DFT results

* Mg6Ni3RhCo2 (space group Immm), -1% biaxial strain in the (001) plane: DFT (r2SCAN) lattice constant a 4.222 Å, unit-cell edge length b 5.972 Å, unit cell dimension c 12.87 Å, crystal density 5.553 g cm⁻³, average nearest-neighbour interatomic distance 2.581 Å, smallest first-neighbour distance of magnesium 2.572 Å
* alpha-Ti: DFT (PBEsol) lattice constant a 2.902 Å, unit cell dimension c 4.586 Å, crystal density 4.752 g cm⁻³, average nearest-neighbour interatomic distance 2.840 Å [lab value: a = 2.95, c = 4.681 Å (α (hcp), XRD), density 4.507 g/cm³ (hexagonal, 298 K)]
* Al3InP3As (space group Pmm2), at 3 GPa: DFT (r2SCAN) lattice constant a 3.936 Å, unit-cell edge length b 3.936 Å, unit cell dimension c 11.14 Å, crystal density 3.500 g cm⁻³, average nearest-neighbour interatomic distance 2.385 Å, smallest first-neighbour distance of phosphorus 2.354 Å
* RhNi (space group P4/mmm): DFT (r2SCAN) lattice constant a 2.632 Å, unit cell dimension c 3.510 Å, crystal density 11.03 g cm⁻³, average nearest-neighbour interatomic distance 2.558 Å
* SnAuCu (space group I4/mmm), +1.5% uniaxial strain along [110]: DFT (r2SCAN) lattice constant a 4.144 Å, unit cell dimension c 12.71 Å, crystal density 11.54 g cm⁻³, average nearest-neighbour interatomic distance 2.684 Å, smallest first-neighbour distance of gold 2.654 Å, maximum first-shell bond length around gold 2.972 Å
* NaLaS2 (space group R-3m): DFT (r2SCAN) lattice constant a 4.225 Å, unit cell dimension c 19.84 Å, crystal density 3.671 g cm⁻³, average nearest-neighbour interatomic distance 2.923 Å, average bond length from S to its 6 closest atoms 2.948 Å
* Mg2Cd2Se3Te (space group Pm): DFT (r2SCAN) lattice constant a 7.091 Å, unit-cell edge length b 4.359 Å, unit cell dimension c 7.542 Å, crystal density 4.544 g cm⁻³, average nearest-neighbour interatomic distance 2.638 Å, β (conventional cell) 90.02 deg
* MgLa2TiO6 (space group C2/m), +1.2% uniaxial strain along [001]: DFT (r2SCAN) lattice constant a 9.638 Å, unit-cell edge length b 5.523 Å, unit cell dimension c 5.660 Å, crystal density 6.061 g cm⁻³, average nearest-neighbour interatomic distance 2.056 Å, smallest first-neighbour distance of titanium 1.960 Å
* Ga2Mn4VTa (space group I4/mmm): DFT (r2SCAN) (remark: doubtful) lattice constant a 5.985 Å, unit cell dimension c 6.320 Å, crystal density 8.672 g cm⁻³, average nearest-neighbour interatomic distance 2.641 Å
* gamma-P3N5 (space group Imm2), at 4 GPa: DFT (r2SCAN) lattice constant a 2.602 Å, unit-cell edge length b 12.77 Å, unit cell dimension c 4.350 Å, crystal density 3.745 g cm⁻³, average nearest-neighbour interatomic distance 1.653 Å, smallest first-neighbour distance of nitrogen 1.568 Å [lab value: P3N5 (Imm2): a = 2.617 Å (powder, synchrotron XRD, on the paper's own axes); P3N5 (γ, Imm2) at ambient pressure: density 3.65 g/cm³]
* CoPdO2 delafossite, -1.6% biaxial strain in the (10-10) plane: DFT (r2SCAN) lattice constant a 2.843 Å, unit cell dimension c 17.47 Å, crystal density 8.162 g cm⁻³, average nearest-neighbour interatomic distance 1.900 Å, smallest first-neighbour distance of oxygen 1.877 Å, maximum first-shell bond length around oxygen 1.971 Å [lab value: unstrained CoPdO2 (3R delafossite, R-3m): a = 2.83, c = 17.745 Å (powder X-ray diffraction)]
* CuGaI4 (space group I-4), at 2 GPa: hybrid DFT (HSE06) lattice constant a 5.954 Å, unit cell dimension c 11.40 Å, crystal density 5.265 g cm⁻³, average nearest-neighbour interatomic distance 2.563 Å, smallest first-neighbour distance of gallium 2.557 Å, maximum first-shell bond length around gallium 2.557 Å [lab value: CuGaI4 (I-4) at ambient pressure: a = 6.123, c = 11.497 Å (diffraction)]
* Sb2Se2Te (space group R-3m), at 6 GPa: r²SCAN+D3(BJ) lattice constant a 4.001 Å, unit cell dimension c 27.77 Å, crystal density 6.846 g cm⁻³, average nearest-neighbour interatomic distance 2.821 Å, smallest first-neighbour distance of tellurium 3.062 Å, maximum first-shell bond length around tellurium 3.062 Å [lab value: Sb2Se2Te (tetradymite type, R-3m) at ambient pressure: a = 4.115 Å]
* Na4Fr4Te3Se (space group I4mm), +1% uniaxial strain along [110]: hybrid DFT (HSE06) lattice constant a 7.522 Å, unit cell dimension c 17.14 Å, crystal density 4.951 g cm⁻³, average nearest-neighbour interatomic distance 3.350 Å, smallest first-neighbour distance of tellurium 3.156 Å, maximum first-shell bond length around tellurium 3.206 Å
* GaInSc2N4 (space group R3m): DFT (r2SCAN) lattice constant a 3.174 Å, unit cell dimension c 30.78 Å, crystal density 6.131 g cm⁻³, average nearest-neighbour interatomic distance 2.217 Å
* LaPbSbO6 (space group P312): DFT (r2SCAN) lattice constant a 5.470 Å, unit cell dimension c 5.180 Å, crystal density 6.975 g cm⁻³, average nearest-neighbour interatomic distance 2.069 Å, smallest first-neighbour distance of lead 2.171 Å, maximum first-shell bond length around lead 2.171 Å
* Al3Ni4Nb2Ge3 (space group I4/mmm), at 10 GPa: DFT (r2SCAN) lattice constant a 3.967 Å, unit cell dimension c 19.39 Å, crystal density 7.829 g cm⁻³, average nearest-neighbour interatomic distance 2.499 Å, smallest first-neighbour distance of niobium 2.790 Å, maximum first-shell bond length around niobium 2.829 Å
* Zn2Pt2IrNiTa2 (space group C222): DFT (r2SCAN) lattice constant a 5.624 Å, unit-cell edge length b 7.391 Å, unit cell dimension c 5.629 Å, crystal density 16.09 g cm⁻³, average nearest-neighbour interatomic distance 2.698 Å, smallest first-neighbour distance of platinum 2.688 Å
* CrS2 (space group Pa-3): DFT (r2SCAN) lattice constant a 5.770 Å, crystal density 4.016 g cm⁻³, average nearest-neighbour interatomic distance 2.386 Å
* ZnAgSrSi2 (space group I-4m2): DFT (r2SCAN) lattice constant a 4.321 Å, unit cell dimension c 10.47 Å, crystal density 5.386 g cm⁻³, average nearest-neighbour interatomic distance 2.639 Å
* Sn2CN4 (space group Aea2): DFT (r2SCAN) lattice constant a 6.243 Å, unit-cell edge length b 15.13 Å, unit cell dimension c 5.640 Å, crystal density 3.810 g cm⁻³, average nearest-neighbour interatomic distance 1.673 Å, smallest first-neighbour distance of nitrogen 1.215 Å
* AlHf2B6 (space group P6/mmm): DFT (r2SCAN) lattice constant a 5.350 Å, unit cell dimension c 3.424 Å, crystal density 8.781 g cm⁻³, average nearest-neighbour interatomic distance 2.001 Å
* Ni5Ti (space group Cmmm): DFT (r2SCAN) lattice constant a 3.530 Å, unit-cell edge length b 10.56 Å, unit cell dimension c 3.562 Å, crystal density 8.534 g cm⁻³, average nearest-neighbour interatomic distance 2.472 Å, smallest first-neighbour distance of nickel 2.439 Å
* glaserite-type V2LuK3O8: DFT (r2SCAN) lattice constant a 5.865 Å, unit cell dimension c 7.487 Å, crystal density 3.888 g cm⁻³, average nearest-neighbour interatomic distance 1.950 Å [lab value: a = 5.855, c = 7.578 Å (293 K, diffraction)]
* V4TaZr (space group F-43m): DFT (PBEsol) lattice constant a 7.150 Å, crystal density 8.649 g cm⁻³, average nearest-neighbour interatomic distance 2.673 Å
* Rh2O3(II)-type Ga2O3, -1% biaxial strain in the (100) plane: DFT (r2SCAN) lattice constant a 7.433 Å, unit-cell edge length b 4.946 Å, unit cell dimension c 5.059 Å, crystal density 6.693 g cm⁻³, average nearest-neighbour interatomic distance 1.925 Å, smallest first-neighbour distance of oxygen 1.920 Å [lab value: unstrained Ga2O3 (hexagonal): density 6440 kg/m³]
* TaMo3Se7Te (space group P3m1), at 4.5 GPa: r²SCAN+D3(BJ) lattice constant a 3.319 Å, unit cell dimension c 24.95 Å, crystal density 8.018 g cm⁻³, average nearest-neighbour interatomic distance 2.539 Å, smallest first-neighbour distance of selenium 2.503 Å, maximum first-shell bond length around selenium 2.555 Å
* Zn2BeTe3 (space group P3m1), at 0.5 GPa: hybrid DFT (HSE06) lattice constant a 4.211 Å, unit cell dimension c 10.36 Å, crystal density 5.456 g cm⁻³, average nearest-neighbour interatomic distance 2.539 Å, smallest first-neighbour distance of tellurium 2.427 Å, maximum first-shell bond length around tellurium 2.644 Å
* Ga4HgP4Se (space group R3m), +0.75% biaxial strain in the (0001) plane: hybrid DFT (HSE06) lattice constant a 3.945 Å, unit cell dimension c 49.12 Å, crystal density 5.135 g cm⁻³, average nearest-neighbour interatomic distance 2.391 Å, smallest first-neighbour distance of mercury 2.444 Å, maximum first-shell bond length around mercury 2.667 Å
* PbCoFeCr (space group F-43m): DFT (r2SCAN) lattice constant a 6.106 Å, crystal density 10.91 g cm⁻³, average nearest-neighbour interatomic distance 2.644 Å
* SrZnO2 (space group R-3m), at 3 GPa: hybrid DFT (HSE06) lattice constant a 3.739 Å, unit cell dimension c 17.89 Å, crystal density 4.255 g cm⁻³, average nearest-neighbour interatomic distance 1.926 Å, smallest first-neighbour distance of zinc 1.737 Å, maximum first-shell bond length around zinc 1.737 Å
* ZnSn2Mg3O6 (space group Pm): rVV10 lattice constant a 3.770 Å, unit-cell edge length b 4.204 Å, unit cell dimension c 10.08 Å, crystal density 4.902 g cm⁻³, average nearest-neighbour interatomic distance 2.083 Å, β (conventional cell) 90.18 deg